Computed values

Q: What does rVV10 give for C22H18N2O2S4 (space group P21/c, no. 14) (remark: without LO-TO splitting)?
A: The top optical phonon is 3108 cm⁻¹.

Task: estimate the r2SCAN result for Ni2YGe2 (space group I4/mmm, no. 139).
Answer: volume 15.9 Å³ per atom

Q: What does HISS give for Ga2Pt4FeMn (space group P4/mmm, no. 123)?
A: The theoretical band gap is 0.00 eV.

Q: What does mBEEF give for MoCu3 (space group P63/mmc)?
A: The theoretical band gap is 0.00 eV.

Task: estimate the PBEsol result for AlIn2As2Sb (space group P-3m1, no. 164) (on the lattice of In2AlP2Sb).
Answer: density of states within about 0.2 eV of the Fermi level 0.423 states/eV per atom

In experiments on Ni3Ge (Pm-3m), the formation enthalpy is -117 kJ/mol.
Task: estimate the HSE06 result for Ni3Ge (space group P63/mmc).
Answer: energy of formation -0.21 eV per atom

Task: estimate the r²SCANh result for magnesium acetylide (MgC2) (space group P42/mnm, no. 136).
Answer: theoretical smallest direct gap 3.931 eV

Task: estimate the HSE06 result for HfLa2SrO6 (space group R-3, no. 148).
Answer: theoretical band gap 5.53 eV

As measured, CoFe (Pm-3m) has a saturation moment per atom of 2.42 μB (ordered alloy).
Task: estimate the optB88-vdW result for CoFe (space group Pnma, no. 62).
Answer: net moment 1.98 μB per atom

Q: What does MACE-MPA-0 (machine-learned potential) give for AuBa2N (space group R-3m, no. 166)?
A: The volume is 29.0 Å³ per atom.

Task: estimate the HSE06 result for Ga5In3Sb5As3 (space group Pmm2, no. 25).
Answer: theoretical smallest direct gap 0.336 eV

Q: What does PBEsol give for Sn2Li2La3 (space group Immm, no. 71) (+2.4% biaxial strain in the (001) plane)?
A: The theoretical band gap is 0.00 eV.

Task: estimate the LDA result for AlIn3P3As (space group Amm2, no. 38).
Answer: theoretical smallest direct gap 0.488 eV

Task: estimate the optPBE-vdW result for Ga3InSb2As2 (space group R3m, no. 160) (at 8 GPa).
Answer: elastic constant C44 24.60 GPa, Poisson's ratio (Hill average) 0.343, longitudinal speed of sound in a polycrystal 4.509 km/s, transverse speed of sound in a polycrystal 2.203 km/s and elastic Debye temperature 250.9 K

Q: What does HSE12 give for GaSCl (space group Amm2, no. 38) (+1.5% biaxial strain in the (001) plane)?
A: The theoretical band gap is 4.14 eV.

Q: What does r2SCAN give for Bi3NaCs (space group Fmmm, no. 69)?
A: The density of states within about 0.2 eV of the Fermi level is 0.320 states/eV per atom.

Q: What does SevenNet-0 (machine-learned potential) give for Sr2Sc2O5 (space group P4/mmm) (-2% uniaxial strain along [100])?
A: The energy relative to the unstrained cell is -0.353 meV/atom and the uniaxial stress, positive in tension is 0.238 GPa.

Q: What does PBEsol+DMFT give for InAlGa2Mn2 (space group Pmm2, no. 25) (Pmm2 order with 0% unlike pairs)?
A: The largest lasting moment of a d shell in the paramagnet is 1.506 μB, the largest instantaneous moment of a d shell is 2.398 μB and the mass enhancement of the quasiparticles is 3.279.

Q: What does PBEsol give for PdNi3 (space group I4/mmm, no. 139)?
A: The density of states within about 0.2 eV of the Fermi level is 1.621 states/eV per atom, the spin polarisation near the Fermi level is -79.95 %, the shear modulus (Hill average) is 94.64 GPa, the Young's modulus (Hill average) is 248.1 GPa, the elastic constant C11 is 296.9 GPa and the elastic constant C12 is 182.6 GPa.

Task: estimate the r2SCAN result for rhombohedral perovskite CuLaO3.
Answer: density of states within about 0.2 eV of the Fermi level 0.251 states/eV per atom

Task: estimate the LDA result for Pt5Ir2Ge3Si5 (space group R3m, no. 160).
Answer: density of states within about 0.4 eV of the Fermi level 0.462 states/eV per atom

Task: estimate the r2SCAN result for Pd8SbP2 (space group C2/m, no. 12) (-0.75% biaxial strain in the (100) plane).
Answer: density of states within about 0.4 eV of the Fermi level 0.357 states/eV per atom, energy relative to the unstrained cell 1.345 meV/atom and mean in-plane stress, positive in tension -1.947 GPa

Task: estimate the MACE-MPA-0 (machine-learned potential) result for CdLuCsS3 (space group Cmcm, no. 63).
Answer: bulk modulus 23 GPa

In the lab, S (orthorhombic S8, Fddd) at ambient pressure shows a highest zone-centre phonon of 470 cm⁻¹ (powder, Raman).
Q: What does r²SCAN+D3(BJ) give for sulphur (S) (space group I4/mmm, no. 139) (at 3 GPa) (remark: without LO-TO splitting)?
A: The top optical phonon is 759 cm⁻¹.